First-principles data

- Pb2ZnF6 [#64]: r2SCAN+rVV10 ρ_calc 8.16 g/cm3, decomposition energy (negative if stable) -15 meV per atom, cohesive energy 4.08 eV atom⁻¹
- CsAgBr2 [P4/nmm]: hybrid DFT (HSE06) theoretical E_gap 3.14 eV
- BaCu(CO3)F2 [#176]: r2SCAN+rVV10 theoretical E_gap 1.25 eV
- Fe3CrO6 [C2], element: Fe: r2SCAN+U electric field gradient Vzz at the Fe site -4.89 10²¹ V/m², EFG asymmetry parameter η at Fe 0.42
- CsTa(PO4)2 [#147]: DFT (r2SCAN) net magnetic moment μ 0.00 μB/atom
- Sb2SeS2 [#62]: DD-RSH-CAM with spin-orbit coupling theoretical Eg^dir − Eg (DD-RSH-CAM) 0.09 eV
- Au3GaSCl4 [Cmcm], no spin: DFT (PBE) ρ_calc 4.19 g/cm3, cohesive energy 2.87 eV atom⁻¹
- BaPd2Zn3 [#63]: DFT (r2SCAN) formation energy -0.51 eV atom⁻¹
- Mg2TaVIr4 [R-3m]: DFT (PBE) highest magnetic moment on any atom 1.13 Bohr magnetons, magnetization 0.17 T, magnitude of the spin polarisation P at the Fermi energy 67 %, FM stabilisation energy against the most favourable competing order 9.5 meV per magnetic atom
- Nb3N2 [#194], without spin polarization: DFT (r2SCAN) mean atomic volume 12.4 Å^3/atom
- potassium aluminum hydride [#88]: DFT (r2SCAN) ρ_calc 1.29 g/cm3, decomposition energy (negative if stable) -35 meV per atom, cohesive energy 2.57 eV atom⁻¹ [measured: KAlH4 (Pnma): density 1.24 g/cm³]
- Ag2PS3 [P-1]: r2SCAN+D4 mean atomic volume 20.8 Å^3/atom [measured: Ag2PS3 (P212121): volume 20.21 Å³/atom (diffraction)]
- RbBeAs [P21/m]: r2SCAN+rVV10 mean atomic volume 27.5 Å^3/atom
- RhTeCl [#59]: r2SCAN+rVV10 mean atomic volume 23.2 Å^3/atom
- La3NbSb5 [#193]: DFT (r2SCAN) formation energy -1.07 eV atom⁻¹
- NpNi4Hg [#216], element: H: DFT (r2SCAN) mean hydrogen binding energy in the H-filled host -0.01 eV
- BiPdSe [P213]: DFT (r2SCAN) formation energy -0.41 eV atom⁻¹
- Li2MnOTe [#123]: DFT (PBE) mean atomic volume 14.7 Å^3/atom
- cubic perovskite AgNiF3 [Pm-3m]: r2SCAN+U highest magnetic moment on any atom 1.73 Bohr magnetons, magnetization 0.00 T, FM stabilisation energy against the most favourable competing order -80 meV per magnetic atom
- Zr5RhSb3 [P63/mcm]: DFT (r2SCAN) mean atomic volume 21.2 Å^3/atom
- NaPt2Ga [#194], without spin polarization: DFT (r2SCAN) mean atomic volume 17.4 Å^3/atom
- NaCaPt2Cd [#59]: DFT (r2SCAN) net magnetic moment μ 0.00 μB/atom
- Bi2NpO6Cl [#147], without spin polarization: r2SCAN+rVV10 mean atomic volume 18.7 Å^3/atom
- LaCr12B6 [R-3m]: DFT (PBEsol) formation energy -0.12 eV atom⁻¹